Simulation summary

rutile PtO2 by PBEsol → theoretical density 11.53 g/cm³, ⟨dNN⟩ 1.979 angstrom, a-axis length 4.519 angstrom, cell length c 3.204 angstrom, mean Pt-site bond distance (CN = 6) 2.001 angstrom; vs measured: a = 4.485, c = 3.13 Å (powder); PtO2 (P-3m1): density = 10.2 g/cm³
hexagonal RuSi (No. 194) by PBEsol → theoretical density 7.699 g/cm³, ⟨dNN⟩ 2.411 angstrom, a-axis length 3.296 angstrom, cell length c 5.921 angstrom, shortest Ru nearest-neighbor distance 2.411 angstrom; vs measured: RuSi (cubic): density = 8.246 g/cm³
tetragonal W3Ta (No. 131) by PBEsol → theoretical density 18.59 g/cm³, ⟨dNN⟩ 2.612 angstrom, a-axis length 5.077 angstrom, cell length c 5.079 angstrom, mean Ta-site bond distance (CN = 14) 2.951 angstrom
trigonal LaAl2Ga2 (No. 164) by r2SCAN → theoretical density 4.825 g/cm³, ⟨dNN⟩ 2.689 angstrom, a-axis length 4.279 angstrom, cell length c 7.213 angstrom, mean Ga-site bond distance (CN = 4) 2.592 angstrom
WC-type MoC by PBEsol → theoretical density 8.826 g/cm³, ⟨dNN⟩ 2.181 angstrom, a-axis length 2.891 angstrom, cell length c 2.807 angstrom, mean bond length at the Mo site for 6-fold coordination 2.181 angstrom; vs measured: density = 8.65 g/cm³ (γ, hexagonal), a = 2.898, c = 2.809 Å (γ, x-ray diffraction)
hexagonal BaScGeH (No. 187) by PBEsol → theoretical density 4.862 g/cm³, ⟨dNN⟩ 2.501 angstrom, a-axis length 4.690 angstrom, cell length c 4.589 angstrom, average Sc-site bond length (first coordination sphere) 2.295 angstrom
KO (P63/mmc) by PBEsol → theoretical density 2.626 g/cm³, ⟨dNN⟩ 2.120 angstrom, a-axis length 4.263 angstrom, mean K-site bond distance (CN = 6) 2.717 angstrom; vs measured: KO (Cmce): density = 2.4 g/cm³
tetragonal ZrNbC2 (No. 123) by PBEsol → theoretical density 7.325 g/cm³, ⟨dNN⟩ 2.270 angstrom, mean bond length at the Zr site for 6-fold coordination 2.276 angstrom, mean bond length at the Nb site for 6-fold coordination 2.276 angstrom